Calculated properties

Calculations on Y2ZrN3 (P-3m1) with r²SCAN yield a computed energy band gap of 0.00 eV.
Calculations on VO2(B) with HSE06 yield a computed energy band gap of 1.22 eV. As measured, it has a band gap of 0.6 eV (give or take 0.1, in a phase that strain holds, at an unstated temperature, by infrared spectroscopy and ellipsometry, on a twinned crystal).
Calculations on intermetallic FePd7 (#139) with r²SCAN yield a computed energy band gap of 0.00 eV.
Calculations on RbCr3O8 (rubidium chromium oxide) (#12) with HSE06 yield a computed energy band gap of 3.20 eV.